Computed values

Compound & Space group & Functional & Remark & Result & measured \\
\hline
Li₄PbMnO₆ & No. 5 & Boltzmann equation in r²SCAN+U & - & share of the lattice thermal conductivity that is tunnelling between modes at 300 K by the Boltzmann equation in r2SCAN+U 22.31 %; mean width of the phonons, as a share of their frequency, in r2SCAN+U at 300 K 6.9 % & - \\
ScHf & No. 51 & DFT-r2SCAN & - & phonon-limited resistivity at 300 K along the best direction in r2SCAN 64.51 μΩ cm; ratio of the highest to the lowest resistivity by direction in r2SCAN 1.21; phonon-limited resistivity at 77 K by Ziman's formula in r2SCAN 12.25 μΩ cm; rise of the phonon-limited resistivity with temperature at 300 K in r2SCAN 0.357 % per K; Drude lifetime of the electrons at 300 K in r2SCAN 7.3 fs; plasma energy in r2SCAN 3.07 eV & - \\
hexagonal MnNiSi & - & DFT-r2SCAN & - & shear modulus 85 GPa; Young's modulus 215 GPa & - \\
AuGaSn & No. 129 & r²SCAN+rVV10 & - & net magnetic moment 0.00 μB/atom & - \\
NaGaW₂O₈ & No. 13 & r²SCAN+U & - & formation energy -2.24 eV/atom & - \\
Sr2CaBN3 & P4/mmm & DFT-r2SCAN & without LO-TO splitting & highest zone-center phonon frequency 1712 cm-1 & - \\
Zn₄B₆O₁₂Se & No. 217 & DFT-r2SCAN & - & density 4.38 g/cm³; energy above competing phases -17 meV/atom; cohesive energy 5.66 eV/atom & - \\
ZrPd₆Cu & No. 123 & r²SCAN, for the best-conducting or the mean polarisation & above a zero of ε1 at 1.44 eV that is too damped to count & energy of the lowest plasmon for the best-conducting or the mean polarisation 9.27 eV & - \\
NaAuGe & No. 44 & DFT-r2SCAN & - & volume 20.1 Å³/atom & volume 20.09 Å³/atom (diffraction) \\
La₃RuIn & No. 63 & DFT-r2SCAN & - & shear modulus 14 GPa; Young's modulus 39 GPa & - \\
Nd₄OS₄Cl₂ & No. 36 & r²SCAN+rVV10 & - & formation energy -2.73 eV/atom & - \\
RbTe & P63/mmc & vdW-DF-cx & - & volume 45.0 Å³/atom & - \\